Computed values

When rhombohedral SnSi3 [R3m, no. 160] (+3% strain along [0001], no Poisson relaxation) is calculated with DFT (PBE), the energy relative to the unstrained structure is 9.659 meV per atom and the uniaxial stress (tension positive) is 4.215 GPa.
We ran DFT-LDA on Al2PAs [R3m] and found that its reciprocal of the direction-averaged inverse hole effective mass is 0.269 mₑ.
We ran DFT (PBE) on tetragonal ZrHfO4 [P-4m2, no. 115] and found that its unit-cell edge length a is 3.605 angstrom, its c-axis lattice parameter is 5.255 angstrom, its mass per unit volume is 8.113 g cm⁻³, its mean nearest-neighbour distance is 2.072 angstrom, its minimum first-shell distance around Zr is 2.077 angstrom and its maximum distance from Zr to its first-shell neighbors is 2.077 angstrom.
In the lab, SiC (cubic, F-43m) shows a smallest direct gap of 6.0 eV (300 K). When 4H-SiC [P63mc] (started as P63mc (form 1)) is calculated with HSE06+D3(BJ), the calculated lowest direct bandgap is 4.421 eV.
When orthorhombic Zr2SrBaO6 [Amm2, no. 38] (shear strain of +4.5% between the [010] and [001] directions) is calculated with DFT (PBE), the average electron effective mass is 0.65 mₑ.
Measurements on unstrained Ge (Fd-3m) find a volume of 22.63 Å³/atom (298 K, diffraction). When hexagonal-diamond Ge [P63/mmc] (-0.75% biaxial strain in the (0001) plane) is calculated with SevenNet-l3i5 (machine-learned potential), the average volume per atom is 24 A^3/atom.
When monoclinic Mo3W5 [P2, no. 3] (shear strain of +1.12% between the [001] and [010] directions) is calculated with EAM (force field), the energy relative to the unstrained structure is 0.878 meV per atom and the τ is 1.588 GPa.
When cubic Cd3La [Fm-3m, no. 225] (3 GPa) is calculated with LAK, the density of states within about 0.2 eV of the Fermi energy is 0.323 states/eV per atom and the Fermi-surface average of vF is 8.375 10⁵ m/s.
When orthorhombic Si3C2Ge [Cmc21, no. 36] is calculated with DFT (PBE), the calculated band gap is 0.0 eV.
We ran AM05 on monoclinic CrMnP8 [C2, no. 5] and found that its average volume per atom is 15 A^3/atom.
When unstrained BN (hexagonal, P63/mmc) is measured, the band gap is 6.4 eV (approximate). When h-BN ((0001) in-plane biaxial strain of -1.5%) is calculated with GW (G0W0@PBE), the calculated band gap is 5.1 eV.
We ran DFT (PBE) on cubic Hf2Ta [Fd-3m, no. 227] and found that its average volume per atom is 21 A^3/atom.
When orthorhombic Hf2BiKO6 [Pmm2, no. 25] (uniaxially strained by +1.5% along [010]) is calculated with SCAN (remark: doubtful), the reciprocal of the direction-averaged inverse hole effective mass is 1.733 mₑ.
When cubic BiPb [Pm-3m, no. 221] is calculated with DFT (PBEsol), the density of states within about 0.2 eV of the Fermi energy is 0.584 states/eV per atom, the Fermi-surface average of vF is 11.68 10⁵ m/s, the arithmetic mean of the Voigt and Reuss shear moduli is 8.27 GPa, the Hill-averaged Young's modulus is 23.54 GPa and the ν_VRH is 0.422.
We ran DFT (PBEsol) on tetragonal CuAgAl2Cl8 [P-4, no. 81] and found that its average electron effective mass is 0.43 mₑ.
We ran SevenNet-0 (machine-learned potential) on monoclinic PbSi3C2Ge2 [Pm, no. 6] (uniaxially strained by -1% along [001]) and found that its energy relative to the unstrained structure is 0.460 meV per atom and its uniaxial stress (tension positive) is -0.861 GPa.
We ran DFT (PBEsol) on monoclinic SnSiO4 [P21, no. 4] (uniaxially strained by -0.75% along [001]) and found that its average electron effective mass is 0.59 mₑ.
In experiments on unstrained ZnO (P63mc), the electron mass is 0.27 m_e (mean value). We ran LDA (VWN) on ZnO [F-43m] (+3% biaxial strain in the (111) plane, other dimensions held) and found that its average electron effective mass is 0.10 mₑ.
Experiment gives unstrained NbSrO3 (Pnma) a volume of 13.07 Å³/atom (diffraction). When cubic NbSrO3 (uniaxially strained by -0.5% along [110]) is calculated with PET-OMAD-S (machine-learned potential), the average volume per atom is 13 A^3/atom.
When a sheet of MoSSe is calculated with DFT (PBEsol), the minimum optical phonon frequency ω_min at the Γ point (imaginary modes negative) is 159.0 1/cm.
When monoclinic V2NbTaO10 [Pm, no. 6] is calculated with HSE03, the calculated band gap is 2.6 eV.
Experiment gives Sn (I41/amd) a volume of 27.06 Å³/atom (298 K, diffraction). We ran PBE+D3(BJ) on beta-Sn and found that its average volume per atom is 27 A^3/atom.
We ran PET-OMAD-S (machine-learned potential) on cubic AuTlCs2Br6 [Fm-3m, no. 225] and found that its average volume per atom is 34 A^3/atom.
Experimentally, ZnCa2N2 (I4/mmm) has a formation enthalpy of -0.785 eV/atom (298 K, calorimetry). When tetragonal ZnCa2N2 [I4/mmm, no. 139] is calculated with DFT-LDA (remark: doubtful: it includes the strain energy of another functional's geometry), the formation enthalpy is -1.0 eV per atom.
When TiNi2Al [Fm-3m] is calculated with EAM (force field), the average volume per atom is 14 A^3/atom.
We ran DFT (PBEsol) on Ga2AlP3 [I-4m2] and found that its average volume per atom is 20 A^3/atom.
When monoclinic TaInCl8 [P2, no. 3] (lattice parameters set to LuTaCl8 values) is calculated with PBE+D3(BJ), the mean nearest-neighbour distance is 2.357 angstrom and the In-site bond length averaged over the 6 nearest neighbours is 2.672 angstrom.
As measured, PbO2 (P42/mnm) has a volume of 13.88 Å³/atom (diffraction). When beta-PbO2 is calculated with DFT (PBE), the average volume per atom is 15 A^3/atom.
In the lab, GaLiO2 (orthorhombic, class 2mm, Pna21) shows a density of 4.19 g/cm³. When tetragonal GaLiO2 [P4mm, no. 99] is calculated with rev-vdW-DF2, the unit-cell edge length a is 3.792 angstrom, the c-axis lattice parameter is 3.777 angstrom, the mass per unit volume is 3.322 g cm⁻³ and the mean nearest-neighbour distance is 1.897 angstrom.
When tetragonal NbTaNa2O6 [P4/mmm, no. 123] ((001) in-plane biaxial strain of -3%) is calculated with DFT (PBE), the unit-cell edge length a is 3.856 angstrom, the c-axis lattice parameter is 8.037 angstrom, the mass per unit volume is 5.778 g cm⁻³, the mean nearest-neighbour distance is 2.103 angstrom, the minimum first-shell distance around Ta is 1.928 angstrom and the maximum distance from Ta to its first-shell neighbors is 2.015 angstrom.
We ran SevenNet-l3i5 (machine-learned potential) on ZrGeO4 [Cmmm] and found that its arithmetic mean of the Voigt and Reuss shear moduli is 98.55 GPa, its Hill-averaged Young's modulus is 254.6 GPa, its ν_VRH is 0.292, its polycrystalline longitudinal sound velocity is 7.831 km/s, its aggregate shear-wave velocity VS is 4.247 km/s and its ΘD (elastic) is 624.3 K.
When hexagonal RhW [P-6m2, no. 187] is calculated with DFT-LDA, the C13 is 214.1 GPa, the C33 is 605.3 GPa, the C44 is 149.3 GPa, the ν_VRH is 0.337, the polycrystalline longitudinal sound velocity is 5.454 km/s and the aggregate shear-wave velocity VS is 2.706 km/s.